DFT results

According to r2SCAN, Sc$_{5}$Ga$_{3}$ in P6$_{3}$/mcm, no. 193 has a volume of 21.0 Å³ per atom.
At the TM level, pyrite-type IrO$_{2}$ shows a volume of 9.8 Å³ per atom. In the lab, IrO2 (P42/mnm) shows a volume of 10.68 Å³/atom (diffraction).
At the r2SCAN level, ordered Ba$_{0.5}$Ca$_{0.5}$Ta$_{0.5}$Nb$_{0.5}$O$_{3}$ in F-43m, no. 216 (uniaxial strain ∥ [001]: +2%) shows a volume of 13.4 Å³ per atom.
According to r2SCAN, MoIr$_{2}$Co in Cmcm, no. 63 (biaxially strained by +0.75% in the (001) plane) has a volume of 13.6 Å³ per atom.
At the GFN1-xTB (tight binding) level, ordered In$_{0.2}$Ga$_{0.2}$Al$_{0.6}$P in R3m, no. 160 shows a volume of 22.6 Å³ per atom.
At the SevenNet-l3i5 (machine-learned potential) level, Sr2Ta2O7 in Cmc21 (+0.75% uniaxial strain along [010]) shows a volume of 14.5 Å³ per atom. Experiment gives unstrained Sr2Ta2O7 (Cmc21) a volume of 13.84 Å³/atom (diffraction).
At the r²SCAN+SOC level, Mo2NiPt in Pmm2 shows a volume of 14.1 Å³ per atom.
According to PBEsol, Ta$_{3}$Nb$_{4}$Co$_{6}$ in R-3m, no. 166 (biaxially strained by +0.75% in the (0001) plane) has a volume of 13.9 Å³ per atom.
At the PBEsol level, CrWP$_{8}$ in C2, no. 5 shows a volume of 15.3 Å³ per atom.
According to rVV10, C$_{6}$H$_{14}$N$_{2}$Te$_{10}$ in P-1, no. 2 has a volume of 17.9 Å³ per atom.
According to MACE-MPA-0 (machine-learned potential), MgTiF6 in Fm-3m has a volume of 14.9 Å³ per atom.
According to PET-MAD-S 1.6 (machine-learned potential), Mo (biaxially strained by -0.75% in the (111) plane) has a volume of 15.7 Å³ per atom. As measured, unstrained Mo (Im-3m) has a volume of 15.59 Å³/atom (diffraction).
According to LDA, ordered CuAl$_{0.5}$Ga$_{0.5}$S$_{0.5}$Se$_{1.5}$ in P1, no. 1 has a volume of 20.0 Å³ per atom.
According to HSE06, BaAu2HfS4 in I222 has a volume of 26.6 Å³ per atom.
At the PET-OMat-S (machine-learned potential) level, MgFePd6 in P4/mmm (-2% biaxial strain in the (001) plane) shows a volume of 14.9 Å³ per atom.
At the MACE-MPA-0+D3(BJ) (machine-learned potential) level, C$_{14}$H$_{24}$Si$_{2}$ in C2/m, no. 12 shows a volume of 10.5 Å³ per atom. In experiments on it, the volume is 10.27 Å³/atom (173 K, diffraction).
According to PBEsol, Cu3SbTe4 in Fmm2 (I-4 order) has a volume of 27.2 Å³ per atom.
According to r²SCAN+D3(BJ), SiBr$_{4}$ in C2/c, no. 15 (under 8 GPa pressure) has a volume of 24.0 Å³ per atom. In experiments on SiBr4 (P21/c) at ambient pressure, the volume is 33.91 Å³/atom (147 K, diffraction).
At the PET-OMat-S+D3(BJ) (machine-learned potential) level, ZrTeSe$_{4}$ in C2/m, no. 12 (biaxially strained by +3% in the (100) plane) shows a volume of 26.7 Å³ per atom.
At the MACE-MPA-0 (machine-learned potential) level, ordered Zn$_{0.25}$Hg$_{0.75}$Te in P-43m, no. 215 shows a volume of 35.2 Å³ per atom.
At the rev-vdW-DF2 level, Mg2CdGeS4 in Cm shows a volume of 19.0 Å³ per atom.
At the r2SCAN level, CrTe$_{2}$ in Pnnm, no. 58 (biaxially strained by +1% in the (001) plane) (remark: not the ground state) shows a volume of 25.9 Å³ per atom.
At the PET-OMAD-S (machine-learned potential) level, CdSnAs2 in Amm2 shows a volume of 28.2 Å³ per atom.
At the HSE06 level, CuVF6 in R-3 shows a volume of 13.3 Å³ per atom.
At the r2SCAN level, Ca$_{3}$Au$_{2}$Zn$_{2}$Sb$_{4}$ in P-3m1, no. 164 (biaxially strained by +2.4% in the (0001) plane) shows a volume of 26.5 Å³ per atom.
At the optPBE-vdW level, YGe2 in C2/m shows a volume of 22.5 Å³ per atom.
According to SevenNet-0 (machine-learned potential), Sc$_{3}$InO in Pm-3m, no. 221 (uniaxial strain ∥ [111]: +1.5%) has a volume of 17.7 Å³ per atom.
At the PBEsol level, NiCuSn in I4mm, no. 107 (under 8 GPa pressure) shows a volume of 13.5 Å³ per atom.
According to LDA, Zn$_{3}$CuSe$_{4}$ in P-43m, no. 215 has a volume of 20.9 Å³ per atom.
According to LDA, Ge2SnS3 in P-3m1 has a volume of 20.5 Å³ per atom.
At the SevenNet-l3i5 (machine-learned potential) level, TaNiCu$_{2}$ in Pmmn, no. 59 shows a volume of 13.0 Å³ per atom.
At the N12 level, MgTaCo2 in Fm-3m shows a volume of 13.2 Å³ per atom.